Simulation summary

## tetragonal BaZnIn₃ (space group I4mm)
DFT-PBEsol results
density of states within about 0.2 eV of the Fermi level: 0.360 states/eV per atom
Drude plasma energy (mean over directions): 5.058 eV
Drude plasma energy (in the basal plane): 5.434 eV
resistivity times mean free path, ρλ (mean over directions): 16.82 10⁻¹⁶ Ω m²
resistivity times mean free path, ρλ (in the basal plane): 14.92 10⁻¹⁶ Ω m²

## tetragonal Fe₃Co₄Ge (space group P4/mmm), under 2 GPa
rev-vdW-DF2 results
density of states within about 0.2 eV of the Fermi level: 0.847 states/eV per atom
spin polarisation near the Fermi level: -56.55 %
largest spin moment on one atom: 2.771 μB

## tetragonal Hf₄TaW₃Si₄ (space group I4̄2m), -2.25% (001) biaxial strain
DFT-PBEsol results
volume: 16.2 Å³/atom

## In2SiSTe2 (space group P3m1)
DFT-PBEsol results
remark: doubtful: it relaxed to a cell whose proportions differ from the given one's by over 8%
bulk modulus: 45 GPa

## tetragonal Zn₂CdAl₂ (space group I4/mmm), cell parameters taken from Zn₂InAl₂
DFT (LDA) results
density of states within about 0.2 eV of the Fermi level: 0.398 states/eV per atom

## tetragonal Ca₂MgNBi (space group P4/mmm)
PET-OMat-S (machine-learned potential) results
elastic constant C44: 56.52 GPa
Poisson's ratio (Hill average): 0.200
longitudinal speed of sound in a polycrystal: 4.813 km/s
transverse speed of sound in a polycrystal: 2.948 km/s
elastic Debye temperature: 347.4 K

## hexagonal Cd₃SeTe₂ (space group P6₃mc)
DFT-PBEsol results
lowest optical phonon at the zone centre (negative if imaginary): 18.30 cm⁻¹
mean lattice thermal conductivity at 300 K: 3.672 W/(m K)
lattice thermal conductivity across the c axis at 300 K: 3.750 W/(m K)
lattice thermal conductivity along the c axis at 300 K: 3.517 W/(m K)
mean lattice thermal conductivity at 300 K with a single isotope of each element: 3.722 W/(m K)

## SiP (space group P-3m1)
r²SCAN+D3(BJ) results
volume: 20.4 Å³/atom
experimental value: SiP (Cmc21): volume 20.64 Å³/atom (293 K, diffraction)

## tetragonal WFe₂Ni (space group P4/mmm), under 7.5 GPa
EAM (force field) results
remark: doubtful: it relaxed to a cell whose proportions differ from the given one's by over 8%; without LO-TO splitting
top optical phonon: 332 cm-1

## orthorhombic ZrSi₃CGe₃ (space group Pmm2)
MACE-MPA-0 (machine-learned potential) results
energy of formation: 0.10 eV/atom

## Si3C (space group C2/m)
PET-MAD-S 1.6 (machine-learned potential) results
lowest optical phonon at the zone centre (negative if imaginary): 101.7 cm⁻¹

## Cs2PbSe2O8 (space group R-3m)
DFT-r2SCAN results
energy of formation: -1.32 eV/atom

## Pt2CuLi (space group Fm-3m)
DFT (LDA) results
volume: 12.6 Å³/atom

## trigonal MgCd₂S₃ (space group P3̄m1)
DFT-PBEsol results
lowest optical phonon at the zone centre (negative if imaginary): 78.79 cm⁻¹
mean lattice thermal conductivity at 300 K: 2.138 W/(m K)
lattice thermal conductivity across the c axis at 300 K: 2.199 W/(m K)
lattice thermal conductivity along the c axis at 300 K: 2.017 W/(m K)
mean lattice thermal conductivity at 300 K with a single isotope of each element: 2.146 W/(m K)

## rhombohedral Cd₃Mg₂S₃Se₂ (space group R3m)
DFT-r2SCAN results
calculated band gap: 2.04 eV

## trigonal RbCdLaF₆ (space group P312)
r²SCAN+D3(BJ)-ATM results
mean electronic relative permittivity: 2.019
long-wavelength refractive index (mean over directions): 1.421
birefringence (extraordinary less ordinary index): -0.073

## triclinic CaThIBr₅ (space group P1)
r²SCAN+D3(BJ) results
mean distance from Br to its 2 nearest neighbours: 2.867 Å

## tetragonal HfZrNb₂V₄Ge₄ (space group I4mm)
DFT-PBEsol results
remark: without LO-TO splitting
top optical phonon: 330 cm-1

## Ag2MgSiS3Se (space group Cm)
DFT-HSE06 results
lowest optical phonon at the zone centre (negative if imaginary): 49.26 cm⁻¹

## orthorhombic WTiMo₂Te₈ (space group Pmm2)
PBEsol+SOC results
density of states within about 0.4 eV of the Fermi level: 0.490 states/eV per atom

## Mg2ZnSTe2 (space group Imm2)
PBEsol+D3 results
bulk modulus: 53 GPa

## monoclinic Cs₂Te₅ (space group C2/m)
DFT-r2SCAN results
mean distance from the Cs site to its 10 nearest neighbours: 4.044 Å

## monoclinic Sr₂SnI₆ (space group C2/m), +1.5% (001) biaxial strain
DFT (LDA) results
volume: 41.0 Å³/atom

## tetragonal CsKSe (space group P4/nmm)
DSH results
calculated smallest direct gap: 3.945 eV